Within hybrid DFT (HSE06), ordered AlAs0.5Sb0.5 (11-20) (R3m) (12.7 Å thick layer) is found to have a calculated minimum direct band gap of 1.885 eV.
The (100) surface of KAg2AsO4 (I-42m) (14.7 Å film) was studied in DFT (r2SCAN), where its average nearest-neighbor distance ⟨dNN⟩ equals 1.974 Å, its height difference between the highest and lowest nuclei in the film equals 13.68 Å and its minimum atomic pair distance r_min equals 1.689 Å.
δ-HfN (001) (13.6 Å thick layer) was studied in DFT-PBEsol (remark: doubtful: it includes the strain energy of another functional's geometry), where its surface energy γ equals 1.7 J m-2.
ordered Ga0.5Al0.5As (Pmc21) was studied in GFN1-xTB (tight binding), where its volume per atom equals 23 A^3/atom.
Within DFT-PBEsol, rock-salt CTi (110) (Fm-3m) (12.3 Å thick layer) is found to have a DOS near EF (about ±0.2 eV) of 0.364 states/eV per atom.
Within HSE06@PBE, CHfOSr (11-20) (R3m) (3.4 Å thick layer) is found to have a calculated minimum direct band gap of 1.429 eV.
Within optB88-vdW, a two-dimensional structure of SbScSeTe2 (Cm) (1-layer slab) (remark: doubtful) is found to have an ionization energy of 5.0 eV.
A sheet of HfSSe (R3m) (1 layer) was studied in PBE0@PBE, where its calculated minimum direct band gap equals 2.832 eV.
Within MEAM (force field), CoCu (R-3m) is found to have an elastic stiffness coefficient c44 of 56.83 GPa, a Poisson's ratio (Voigt–Reuss–Hill average) of 0.347, a vL (polycrystal) of 5.718 km/s, a polycrystalline shear wave velocity of 2.766 km/s and an elastic-constant Debye temperature TD of 408.8 K.
Within DFT-PBE, a neutral S vacancy (next to 3 Nb) in NbMoS4 (P-6m2) (24-atom cell) is found to have a DOS near EF (about ±0.4 eV) of 0.270 states/eV per atom.
Within HSE06@PBE, a two-dimensional structure of ordered In0.5Ga0.5S (P-3m1) (2L) (remark: doubtful) is found to have a CBM depth below vacuum of 4.5 eV.
A two-dimensional structure of BiSbTe3 (P21/m) (1-layer slab) was studied in PBE+D3(BJ), where its harmonic average of the effective mass of holes over crystal directions equals 0.728 m_0.
Within DFT-PBEsol, a sheet of WMoSTe3 (Pmc21) (2 layers) (remark: doubtful) is found to have a CBM depth below vacuum of 3.7 eV.
2H-S2Sn (P-3m1) was studied in GW (G0W0@PBE), where its calculated bandgap energy equals 2.0 eV. Experimentally, it has a band gap of 2.48 eV (2H polytype, hexagonal layered, single crystal, 0 K, FTIR optical absorption).
Within DFT (r2SCAN), a two-dimensional structure of ordered In0.75Ga0.25Se (remark: doubtful) is found to have an ionization energy of 6.2 eV.
The (110) surface of B2 FeCo (Pm-3m) (11.9 Å film) was studied in MEAM (force field), where its surface energy γ equals 2.5 J m-2.
Within DFT-PBEsol, the (010) surface of Rb2K3Cl5 (C2/m) (8.0 Å film) is found to have an average nearest-neighbor distance ⟨dNN⟩ of 3.216 Å, a height difference between the highest and lowest nuclei in the film of 5.498 Å and a minimum atomic pair distance r_min of 3.127 Å.
The (11-20) surface of BaHgO2 (R-3m) (8.4 Å film) was studied in PBE0@PBE, where its ionization energy equals 5.9 eV.
C2SiTi (P3m1) was studied in DFT (LDA) (remark: doubtful: it includes the strain energy of another functional's geometry), where its heat of formation equals -0.1 eV/atom.
A neutral Al-on-As antisite (Al_As) in ordered AlP0.75As0.25 (Amm2) (32-atom simulation cell) was studied in hybrid DFT (HSE06) (remark: doubtful: the moment doesn't fit the electron count, so bands are partly filled on this k-mesh), where its total spin moment per cell equals 1 Bohr magnetons and its maximum site-projected spin moment equals 0.088 Bohr magnetons.
Within PET-OMAD-S (machine-learned potential), SrZn5 (P6/mmm) is found to have a heat of formation of -0.2 eV/atom.
Within SevenNet-l3i5+D3(BJ) (machine-learned potential), a sheet of SnSb2Se2Te2 (R3m) (1 layer) is found to have a cleaving energy of 0.5 J m-2.
Within HSE06@PBE, the (100) surface of PbBr2 (P42/mnm) (10.6 Å film) (remark: doubtful: the step to a band edge, which was taken from another method's bands, may not hold here) is found to have an ionization energy of 7.0 eV.
A two-dimensional structure of PtSe4Sn (C2/m) (1-layer slab) was studied in PBE+D3(BJ), where its cleaving energy equals 0.4 J m-2.
Within DFT (LDA), δ-NTi (001) (6.3 Å thick layer) (remark: doubtful: it includes the strain energy of another functional's geometry) is found to have a surface energy γ of 1.8 J m-2.
Within DFT-PBEsol, HfOS (001) (P213) (5.6 Å thick layer) is found to have an average nearest-neighbor distance ⟨dNN⟩ of 2.099 Å, a height difference between the highest and lowest nuclei in the film of 4.280 Å and a minimum atomic pair distance r_min of 1.903 Å.
Within PBE+D3(BJ), substitutional Cl on the Se site (Cl_Se) (next to 3 Hf) in HfSe4Sn (P-3m1) (1 of 16 replaced) is found to have a substitution energy of -0.6 eV.
Within DFT (LDA), the (001) surface of ThGeO4 (I41/a) (8.6 Å film) is found to have a CBM depth below vacuum of 3.3 eV.
Within DFT-PBEsol, ordered SnS0.5Se0.5 (11-20) (R-3m) (4.1 Å thick layer) is found to have a surface energy γ of 0.2 J m-2.
ordered YSc0.5In0.5N2 (Cm) was studied in MACE-MPA-0 (machine-learned potential), where its lowest optical-branch frequency at the BZ center (negative for an imaginary mode) equals 108.8 cm^-1.
Within MACE-MPA-0 (machine-learned potential), Al2NP (R3m) is found to have a lowest optical-branch frequency at the BZ center (negative for an imaginary mode) of 157.7 cm^-1.
Within PET-OMAD-S (machine-learned potential), the (100) surface of Ta5Nb (P2/m) (5.7 Å film) is found to have a surface energy γ of 2.8 J m-2.